Calculated properties

| Crystal | Symmetry | Case | Theory | Remark | Result | measured |
|---|---|---|---|---|---|---|
| KBBF (KBe$_2$BO$_3$F$_2$) | R32 | - | PBE | - | calculated largest energy gap near the Fermi level 6.036 eV; calculated E$_{gap}$ (HOMO-LUMO) 6.036 eV | optical gap 8.43 eV (UV absorption edge) |
| ordered AlAs$_{0.5}$Sb$_{0.5}$ | P$\bar{4}$m2 | - | HSE06@PBE | - | calculated largest energy gap near the Fermi level 1.296 eV; calculated E$_{gap}$ (HOMO-LUMO) 1.296 eV | - |
| Bi$_2$Sb$_2$S$_3$Te$_3$ | - | sulfur-site chlorine (next to 3 Sb) in a sheet, 1-in-6 replacement | PBE+D4 | - | calculated largest energy gap near the Fermi level 0.656 eV; calculated E$_{gap}$ (HOMO-LUMO) 0.000 eV | - |
| ordered Ga$_{0.5}$Al$_{0.5}$N | P3m1 | neutral gallium vacancy (site 1 of 2), simulation box of 32 atoms | PBE | - | calculated largest energy gap near the Fermi level 1.435 eV; calculated E$_{gap}$ (HOMO-LUMO) 0.059 eV | - |
| Ge3Si11 | Imm2 | B substituting for Si (site 4 of 11), 4.55% B | PBE | - | calculated largest energy gap near the Fermi level 0.360 eV; calculated E$_{gap}$ (HOMO-LUMO) 0.000 eV | - |
| MgCdSn2O6 | R3 | - | PBE+D3(BJ) | - | calculated largest energy gap near the Fermi level 1.804 eV; calculated E$_{gap}$ (HOMO-LUMO) 1.804 eV | - |
| ordered CdS$_{0.8}$Se$_{0.2}$ | R3m | - | PBE0 | - | calculated largest energy gap near the Fermi level 2.282 eV; calculated E$_{gap}$ (HOMO-LUMO) 2.282 eV | - |
| InGa$_3$Al$_2$N$_6$ | P$\bar{4}$m2 | nitrogen-site carbon (site 3 of 3), C doping level: 16.7% | HSE06 | doubtful | calculated largest energy gap near the Fermi level 0.827 eV; total spin moment per cell 0.200 μ_B; highest spin moment of any atom 0.064 μ_B | - |
| MgHgS2 | R3m | neutral Mg-on-Hg antisite, 28-atom cell | HSEsol | - | calculated largest energy gap near the Fermi level 1.915 eV; calculated E$_{gap}$ (HOMO-LUMO) 1.915 eV | - |
| calcite-type zinc(II) carbonate | - | - | PBE0 | - | calculated largest energy gap near the Fermi level 6.535 eV; calculated E$_{gap}$ (HOMO-LUMO) 6.535 eV | - |
| AlTlS$_2$ | P6$_3$/mmc | - | B3LYP | - | calculated largest energy gap near the Fermi level 1.124 eV; calculated E$_{gap}$ (HOMO-LUMO) 1.124 eV | - |
| aluminium arsenide | Imm2 | with -1.5% equibiaxial strain applied parallel to (110) | PBEsol+D3 | - | calculated largest energy gap near the Fermi level 1.187 eV; calculated E$_{gap}$ (HOMO-LUMO) 1.187 eV | unstrained AlAs (F-43m): band gap 2.16 eV (298 K) |
| MgRh$_2$O$_4$ | I4$_1$/amd | rhodium-site chromium, 1-in-8 replacement | PBEsol | - | calculated largest energy gap near the Fermi level 0.918 eV; calculated E$_{gap}$ (HOMO-LUMO) 0.918 eV | - |
| α-quartz beryllium difluoride | - | fluorine-site oxygen, O doping level: 5.56% | PBEsol | - | calculated largest energy gap near the Fermi level 5.904 eV; calculated E$_{gap}$ (HOMO-LUMO) 0.883 eV | - |
| α-caesium chloride | - | neutral fluorine at an interstitial site, simulation box of 32 atoms | HSE06@PBE | - | calculated largest energy gap near the Fermi level 4.533 eV; calculated E$_{gap}$ (HOMO-LUMO) 1.891 eV; total spin moment per cell 1 μ_B; highest spin moment of any atom 0.295 μ_B | undoped CsCl (Pm-3m): band gap 8.0 eV |
| layered alpha-lithium metaaluminate | - | neutral aluminum vacancy, simulation box of 52 atoms | HSE06 | - | calculated largest energy gap near the Fermi level 6.867 eV; calculated E$_{gap}$ (HOMO-LUMO) 0.861 eV; total spin moment per cell 3 μ_B; highest spin moment of any atom 0.393 μ_B | - |
| HfSnSi2O8 | I-4m2 | Bi substituting for Sn, 1 in 4 | PBE | doubtful | calculated largest energy gap near the Fermi level 2.097 eV | - |
| GeBiSbTe4 | - | nanosheet | PBEsol | - | calculated largest energy gap near the Fermi level 0.390 eV; calculated E$_{gap}$ (HOMO-LUMO) 0.390 eV | - |
| ordered Sc$_{0.6}$In$_{0.4}$N | Immm | - | LDA | - | calculated largest energy gap near the Fermi level 0.904 eV; calculated E$_{gap}$ (HOMO-LUMO) 0.904 eV | - |
| α-GeSe | Pnma | - | PBE0 | - | calculated largest energy gap near the Fermi level 2.114 eV; calculated E$_{gap}$ (HOMO-LUMO) 2.114 eV | band gap 1.1 eV (orthorhombic distorted rocksalt) |
| ilmenite zinc tin trioxide | - | zinc-site gallium, 1-in-8 replacement | r²SCAN | - | calculated largest energy gap near the Fermi level 1.925 eV; calculated E$_{gap}$ (HOMO-LUMO) 0.000 eV | undoped ZnSnO3 (R-3): optical gap 3.7 eV (at an unstated temperature, by optical absorption) |
| 15R-carborundum | - | silicon-site antimony (site 1 of 5), 1-in-20 replacement | r²SCAN+D3(BJ) | - | calculated largest energy gap near the Fermi level 2.250 eV; calculated E$_{gap}$ (HOMO-LUMO) 0.000 eV | undoped SiC (15R, R3m): band gap 2.99 eV (4.2 K) |
| ordered Sn$_{0.5}$Si$_{0.5}$O$_2$ | Cmmm | neutral tin on the silicon site, biaxially strained by +1% in the (001) plane (tetragonal {001}), cell of 24 atoms | PBE | - | calculated largest energy gap near the Fermi level 2.231 eV; calculated E$_{gap}$ (HOMO-LUMO) 2.231 eV | - |
| W$_3$MoSe$_4$Te$_4$ | Cm | tellurium-site antimony (site 1 of 4), Sb doping level: 12.5% | HSE06 | - | calculated largest energy gap near the Fermi level 0.893 eV; calculated E$_{gap}$ (HOMO-LUMO) 0.000 eV | - |
| TiV$_2$MoO$_{10}$ | P4 | oxygen-site chlorine (next to 1 Ti), 1-in-20 replacement | PBE | - | calculated largest energy gap near the Fermi level 1.243 eV; calculated E$_{gap}$ (HOMO-LUMO) 0.000 eV | - |
| SnGe$_4$STe$_4$ | Cm | - | HSE06@PBE | - | calculated largest energy gap near the Fermi level 0.880 eV; calculated E$_{gap}$ (HOMO-LUMO) 0.880 eV | - |
| ordered SnS$_{1.25}$Se$_{0.75}$ | Cm | - | HSE06 | - | calculated largest energy gap near the Fermi level 1.236 eV; calculated E$_{gap}$ (HOMO-LUMO) 1.236 eV | SnS1.25Se0.75 (alloy, P-3m1): optical gap 1.71 eV (300 K, piezoreflectance) |
| InGa$_2$Al$_2$As$_5$ | Cm | - | PBE | - | calculated largest energy gap near the Fermi level 0.555 eV; calculated E$_{gap}$ (HOMO-LUMO) 0.555 eV | - |
| Ga$_2$Al$_2$PAs$_3$ | R3m | gallium-site germanium (next to 3 As and 1 P), 1-in-8 replacement | PBE | - | calculated largest energy gap near the Fermi level 0.724 eV; calculated E$_{gap}$ (HOMO-LUMO) 0.000 eV | - |
| GeC$_3$O$_8$ | C2 | carbon-site antimony (site 2 of 2), 1-in-6 replacement | PBEsol+D3(BJ) | - | calculated largest energy gap near the Fermi level 2.428 eV; calculated E$_{gap}$ (HOMO-LUMO) 0.278 eV | - |
| ordered Si$_{0.5}$Ge$_{0.5}$ | P1 | neutral oxygen at an interstitial site, simulation box of 32 atoms | HSE03 | - | calculated largest energy gap near the Fermi level 1.006 eV; calculated E$_{gap}$ (HOMO-LUMO) 1.006 eV | Si0.5Ge0.5 (alloy, amorphous): optical gap 1.45 eV (film, hydrogenated a-Si,Ge:H, about 50 at.% Ge, glow discharge, Tauc plot) |
| MgCd$_2$ZnO$_4$ | P3m1 | cadmium-site aluminum (site 1 of 2), 1-in-8 replacement | PBE | - | calculated largest energy gap near the Fermi level 0.253 eV; calculated E$_{gap}$ (HOMO-LUMO) 0.000 eV | - |